First-principles data

- orthorhombic CoFeMnPd in Pmmm, #47: PBEsol volume 12.7 Å³ per atom
- hexagonal BiNa6P in P-6m2, #187: PBE density 2.843 g/cm³, mean distance to the nearest neighbour 2.973 Å, lattice constant a 5.236 Å, lattice constant c 9.295 Å, mean distance from the P site to its 11 nearest neighbours 3.193 Å
- β-tin silicon, +1.5% uniaxial strain along [110]: GFN1-xTB (tight binding) density of states within about 0.2 eV of the Fermi level 0.531 states/eV per atom, mean Fermi velocity 8.149 10⁵ m/s, energy relative to the unstrained cell 2.219 meV/atom, uniaxial stress, positive in tension 2.951 GPa
- orthorhombic C2Li3Sn in Imm2, #44: HSE06@PBE theoretical band gap 0.73 eV
- hexagonal Fe3Sn in P6_3/mmc, #194, spins ferromagnetic: BLYP volume 15.0 Å³ per atom [lab value: Fe3Sn (P63/mmc): volume 13.98 Å³/atom (diffraction)]
- TaNbO5 in Pm: PBE hole mass (harmonic mean over directions) 2.062 m_e
- Y3NbO7 in Cmmm: PBE density 5.211 g/cm³, mean distance to the nearest neighbour 2.103 Å, lattice constant a 7.410 Å, lattice constant b 10.61 Å, lattice constant c 3.824 Å, mean distance from the Y site to its first shell of neighbours 2.378 Å
- trigonal AuCoCu2Sn4 in P3m1, #156, -3% uniaxial strain along [11-20], other dimensions held: PBE density of states within about 0.2 eV of the Fermi level 0.399 states/eV per atom, energy relative to the unstrained cell 7.499 meV/atom, uniaxial stress, positive in tension -4.084 GPa
- monoclinic AgIn in P2/m, #10: PBEsol density of states within about 0.4 eV of the Fermi level 0.326 states/eV per atom
- tetragonal NiSb9Tb5 in P4/n, #85: PBE formation energy -0.66 eV per atom
- MgSiPAs in R3m, -3% biaxial strain in the (0001) plane: PBEsol volume 21.3 Å³ per atom
- GeSe2Sn, isolated sheet, +2% uniaxial strain along a shortest lattice vector: LDA theoretical band gap 1.10 eV
- TaNbO4 in Cmmm: PBEsol lattice constant a 6.971 Å, lattice constant b 6.978 Å, lattice constant c 2.878 Å, density 8.013 g/cm³, mean distance to the nearest neighbour 2.013 Å
- trigonal Cu2GaInO4 in P-3m1, #164, at 12 GPa: MACE-MPA-0 (machine-learned potential) volume 11.9 Å³ per atom
- orthorhombic N8Ta5V3 in Fmm2, #42: MACE-MPA-0 (machine-learned potential) shear modulus (Hill average) 131.3 GPa, Young's modulus (Hill average) 346.2 GPa, Poisson's ratio (Hill average) 0.319, longitudinal speed of sound in a polycrystal 6.433 km/s, transverse speed of sound in a polycrystal 3.320 km/s, elastic Debye temperature 510.4 K
- trigonal C6Si5Sn in P3m1, #156: GFN1-xTB (tight binding) (remark: without LO-TO splitting) highest zone-center phonon frequency 866 cm⁻¹
- tetragonal barium titanate in P4mm, #99: WC volume 12.7 Å³ per atom [lab value: volume 12.86 Å³/atom (diffraction)]
- hexagonal GeSn in P6_3mc, #186: MACE-MPA-0 (machine-learned potential) lowest optical phonon at the zone centre (negative if imaginary) 48.46 cm⁻¹
- hafnium nitride iodide, isolated sheet, +1% biaxial strain in its plane: HSEsol electron affinity 3.89 eV
- ScAlNb2O8 in C222, +1.2% biaxial strain in the (010) plane: PBEsol volume 12.3 Å³ per atom
- monoclinic Al3B2InN6 in Cm, #8: PBEsol density 3.570 g/cm³, mean distance to the nearest neighbour 1.667 Å, lattice constant a 14.52 Å, lattice constant b 2.792 Å, lattice constant c 7.993 Å, β of the conventional cell 120.0 °
- Bi in Pmma: LDA (remark: doubtful) volume 33.1 Å³ per atom [lab value: Bi (R-3m): volume 35.38 Å³/atom (diffraction)]
- trigonal lanthanum lutetium oxide in P3m1, #156: PBE (remark: doubtful) mean distance to the nearest neighbour 2.279 Å, shortest distance from O to its first shell of neighbours 2.143 Å
- tetragonal Cu2S2Sr in I4/mmm, #139: AM05 formation energy -0.87 eV per atom
- tetragonal AlCo2Ti in P4/mmm, #123, +3% biaxial strain in the (110) plane: PBE (remark: doubtful) lattice constant a 4.128 Å, density 6.233 g/cm³, shortest distance from Co to its first shell of neighbours 2.557 Å, longest distance from Co to its first shell of neighbours 2.557 Å, strain normal to the (110) plane -2.316 %
- rhombohedral CsLuS2 in R-3m, #166: PET-MAD-S 1.6 (machine-learned potential) formation energy -2.13 eV per atom
- tetragonal Al3CNi9 in P4/mmm, #123: PET-OMat-S (machine-learned potential) volume 11.0 Å³ per atom
- trigonal Se3TeW2 in P3m1, #156, -3% uniaxial strain along [11-20], other dimensions held: optB88-vdW theoretical smallest direct gap 1.168 eV
- zinc-blende GeSi, -1% biaxial strain in the (001) plane: LDA (remark: without LO-TO splitting) highest zone-center phonon frequency 418 cm⁻¹ [lab value: Si0.5Ge0.5 (diamond-type random alloy, Fd-3m): highest zone-centre phonon 490 cm⁻¹ (film, 300 K, Raman scattering)]
- trigonal AgCu2In in P-3m1, #164: PBEsol resistivity times mean free path, ρλ (in the basal plane) 7.904 10⁻¹⁶ Ω m², resistivity times mean free path, ρλ (along c) 9.686 10⁻¹⁶ Ω m², Poisson's ratio (Hill average) 0.385, longitudinal speed of sound in a polycrystal 3.903 km/s, transverse speed of sound in a polycrystal 1.686 km/s, elastic Debye temperature 226.7 K
- trigonal GaInSb2 in P3m1, #156, -2% biaxial strain in the (0001) plane: PBE energy relative to the unstrained cell 7.767 meV/atom, mean in-plane stress, positive in tension -1.904 GPa
- monoclinic GeSi3 in Pm, #6: PBEsol theoretical smallest direct gap 0.556 eV